First-principles data

PBEsol gives the (110) surface plane of ordered Ba0.5Ca0.5 (Pm-3m, cubic) (9.8 Å film) a γ_surf of 0.42 J/m². PBEsol predicts that a neutral Ti vacancy (site 1 of 2) in BaSrTi2O6 (BST50) (Cm, monoclinic) (30-atom cell) has an average displacement of first-nearest-neighbor atoms away from the defect site of 0.131 Å and a maximum host-atom displacement of 0.258 Å. PBE predicts that the (110) surface plane of NiCu (C2/m, monoclinic) (9.6 Å film) has a total magnetic moment per atom of 0.18 μ_B/atom. HSE06 predicts that a two-dimensional crystal of Zr8S8Te3Se5 has an electron affinity (EA) of 4.83 eV. PBEsol predicts that the (101) surface plane of BaCr2As2 (I4/mmm, tetragonal) (11.8 Å film) (remark: not the ground state) has a total magnetic moment per atom of 1.11 μ_B/atom. PBEsol gives the (11-20) surface plane of ordered Cd0.5Zn0.5Te (R3m, rhombohedral) (6.6 Å film) an average nearest-neighbor distance ⟨dNN⟩ of 2.636 Å, a slab thickness d between the centres of the outermost atoms of 4.964 Å and a min. internuclear distance of 2.573 Å. PBE+D3(BJ) gives a neutral Ga-on-Te antisite defect (site 1 of 2) in ordered GaTe0.5Se0.5 (P3m1, trigonal) (32-atom cell) (remark: doubtful: the moment doesn't fit the electron count, so bands are partly filled on this k-mesh) a total spin magnetic moment of the cell of 0.556 μ_B and a largest on-site spin moment of 0.079 μ_B. PBE gives the (001) surface plane of EuTe (europium telluride) (Fm-3m, cubic) (15.9 Å film) an electron affinity (EA) of 3.64 eV. MACE-MPA-0 (machine-learned potential) predicts that the (11-20) surface plane of γ-molybdenum monocarbide (7.2 Å film) has a γ_surf of 3.20 J/m². In experiments on Si0.5Ge0.5 (alloy, amorphous), the optical gap is 1.43 eV (film, hydrogenated a-Si,Ge:H, about 50 at.% Ge, magnetron sputtered, Tauc plot). HSE06 predicts that a neutral Ge-on-Si antisite defect in zinc-blende Si0.5Ge0.5 (F-43m, cubic) (32-atom cell) has a theoretical largest Eg near the Fermi energy of 1.111 eV and a theoretical highest occupied to lowest unoccupied eigenvalue gap of 1.111 eV. LDA gives the (11-20) surface plane of ordered Cd0.5Hg0.5Se (P3m1, trigonal) (6.5 Å film) (remark: doubtful: it includes the strain energy of another functional's geometry) a γ_surf of 0.40 J/m². r2SCAN predicts that AlInCO (P3m1, trigonal) has a near-Fermi-level density of states (DOS, window half-width ≈ 0.4 eV) of 0.139 states/eV per atom. PBEsol predicts that a (110) surface slab of MnPtSb (about 11 Å thick) has a total magnetic moment per atom of 1.37 μ_B/atom. Measurements on Ge (Fd-3m) find a volume of 22.63 Å³/atom (diffraction). PBEsol predicts that hexagonal-diamond Ge (P63/mmc) has a V/N of 22.9 Å3/atom. PET-OMat-S (machine-learned potential) gives a neutral Zr vacancy in ZrCr2N3 (Fmmm, orthorhombic) (24-atom cell, from the pure elements) an E_f of 3.78 eV. PBEsol predicts that the (10-10) surface plane of α-sodium disulfide (P-62m, hexagonal) (4.4 Å film) has an electron affinity (EA) of 2.49 eV.